Simulation summary

According to r²SCAN, InAg₆ [C2/m] has a density of states N(E) averaged over approximately E_F ± 0.4 eV of 0.267 states/eV per atom.

At the vdW-DF2 level, YLa₃Sb₄ [Cmmm] shows a formation enthalpy of -1.25 eV per atom.

According to PET-OMat-S (machine-learned potential), AlCuNi₂ [I4/mmm] (+1% biaxial strain in the (001) plane, other dimensions held) (remark: without LO-TO splitting) has a highest optical phonon frequency at Γ of 311 cm^-1.

According to HSE, BaNiBiO6 [P312] (remark: doubtful: the run may have ended in a false, metastable or unconverged electronic or spin state; without LO-TO splitting) has a highest optical phonon frequency at Γ of 739 cm^-1.

At the r²SCAN+SOC level, Au₂AgLa [I4/mmm] (on the lattice of LaRhAu2) shows a density of states N(E) averaged over approximately E_F ± 0.2 eV of 0.612 states/eV per atom and an average band velocity magnitude at E_F of 4.606 10⁵ m/s.

At the r²SCANh level, scheelite WSrO₄ [I4₁/a] shows a calculated direct gap E_g,dir of 5.774 eV.

According to r²SCAN, Co2N [Pnnm] (+2.4% biaxial strain in the (001) plane) (remark: without LO-TO splitting) has a highest optical phonon frequency at Γ of 592 cm^-1.

At the N12 level, SrO [Pm-3m] shows an atomic volume of 14.7 Å3/atom. Experiment gives SrO (Fm-3m) a volume of 17.01 Å³/atom (diffraction).

At the GGA-PBEsol level, Ba2SrB2O6 [R-3m] shows an elastic tensor component C33 of 87.71 GPa, an elastic tensor component C44 of 25.29 GPa, a ν (Hill average) of 0.322, a v_L (polycrystal) of 5.099 km s⁻¹, a transverse wave speed c_T in a polycrystalline solid of 2.615 km s⁻¹ and an elastic-constant Debye temperature T_D of 355.8 K.

At the HSE level, CdCsP [P6₃/mmc] shows a formation enthalpy of -0.37 eV per atom.

At the HISS+SOC level, Sn₂RuIrCa [I4̄m2] shows a lowest zone-center optical phonon frequency (negative if imaginary) of 85.71 cm^-1.

According to MACE-MPA-0 (machine-learned potential), RuNiSrGe₂ [I4̄m2] has an atomic volume of 19.0 Å3/atom.

According to LDA, GaPbIO6 [P312] (-0.5% biaxial strain in the (0001) plane) has an ε_∞ (isotropic average) of 4.531 and a direction-averaged n(0) of 2.129.

At the HSE level, TiVCSi [P-3m1] shows a calculated band gap of 0.00 eV.

At the r²SCAN level, Si₅C₃Ge₂ [I4̄m2] shows an incompressibility of 145 GPa.

At the r²SCAN level, Sn₂Cd₂SSe₃ [Pmm2] (remark: without LO-TO splitting) shows a highest optical phonon frequency at Γ of 185 cm^-1.